Calculated properties

Compound, Space group, System, Method, Remark, Result, experimental value
bismuth ferrite, R3c, -1% (0001) biaxial strain, PET-OMat-S (machine-learned potential), not the ground state, volume 12.8 Å³/atom, "unstrained BiFeO3 (R3c): volume 12.36 Å³/atom (296 K, diffraction)"
zinc silicon nitride, R-3m, -, PBE, -, volume 8.8 Å³/atom, -
L12 trinickel silicide, -, -, WC, -, lowest optical phonon at the zone centre (negative if imaginary) 201.3 cm⁻¹, -
SnGe3Se2S2, Pm, -, HSE06@PBE, -, computed band gap 1.29 eV, -
BiMnTe3, C2/m, -, PBE, doubtful, density of states within about 0.2 eV of the Fermi level 0.231 states/eV per atom, -
thallium bromide, -, "2D slab, +3.2% equibiaxial in-plane strain", PW91, -, electron affinity 2.62 eV, -
Zn2SrSb2, P-3m1, at 4 GPa, PBEsol, -, change in volume -6.854 %, -
MgCuSe2, P-6m2, -, revPBE+D3(BJ), -, computed band gap 0.00 eV, -
Na, Im-3m, -, PET-OMat-S (machine-learned potential), -, bulk modulus 8 GPa, bulk modulus 6.8 GPa (isothermal)
GeSiO4, C2221, +2% uniaxial strain parallel to [001], PBEsol, without LO-TO splitting, top optical phonon 1100 cm-1, -
indium monotelluride, P63/mmc, at the lattice parameters of InSe, PBE+D3(BJ), without LO-TO splitting, top optical phonon 238 cm-1, -
SnZn3Zr4O12, Im-3, -, PBEsol, -, elastic constant C44 62.48 GPa; Poisson's ratio (Hill average) 0.324; longitudinal speed of sound in a polycrystal 7.049 km/s; transverse speed of sound in a polycrystal 3.594 km/s; elastic Debye temperature 523.4 K, -
Al4PAs3, P3m1, -, LDA, -, volume 21.8 Å³/atom, -
AgCo, P63/mmc, at the lattice parameters of CoPd, LDA, -, density of states within about 0.2 eV of the Fermi level 1.191 states/eV per atom; mean Fermi velocity 2.843 10⁵ m/s; spin polarisation near the Fermi level -72.98 %; largest spin moment on one atom 1.512 μB, -
SnSi3Ge4, Amm2, -, HSE06, -, computed band gap 0.62 eV, -
BaGa2ZrO6, P4/mmm, on the lattice of BaAl2ZrO6, PBE, -, computed band gap 1.63 eV, -
HgY, Pm-3m, -2% (001) biaxial strain, rSCAN, -, volume 25.1 Å³/atom, unstrained HgY (Pm-3m): volume 24.96 Å³/atom (diffraction)
NbHfN2, P-6m2, -1% uniaxial strain parallel to [11-20], SevenNet-0 (machine-learned potential), -, volume 11.2 Å³/atom, -
Sn2Ge3Pb3, Pm, -, PBE, -, computed band gap 0.00 eV, -
AlB5P6, Amm2, -, PBE+D3(BJ), -, density 2.272 g/cm³; mean distance to the nearest neighbour 1.881 Å; lattice constant a 6.807 Å; lattice constant b 3.276 Å; lattice constant c 17.49 Å; mean distance from the P site to its first shell of neighbours 1.878 Å, -
rock-salt boron nitride, -, -, r2SCAN, -, volume 5.3 Å³/atom, BN (F-43m): volume 5.91 Å³/atom (diffraction)
Pt3TeSe5, P3m1, +0.8% (0001) biaxial strain, r²SCAN+D3(BJ), -, lattice constant a 3.820 Å; lattice constant c 15.23 Å; density 9.556 g/cm³; mean distance to the nearest neighbour 2.550 Å; shortest distance from Pt to its first shell of neighbours 2.534 Å; longest distance from Pt to its first shell of neighbours 2.625 Å, -
Bi2CuMgSr, P3m1, -, LAK, -, density of states within about 0.2 eV of the Fermi level 0.470 states/eV per atom, -
AlB3N2P2, Pmm2, -, PBE+D3(BJ), doubtful, mean electronic relative permittivity 12.56; long-wavelength refractive index (mean over directions) 3.545, -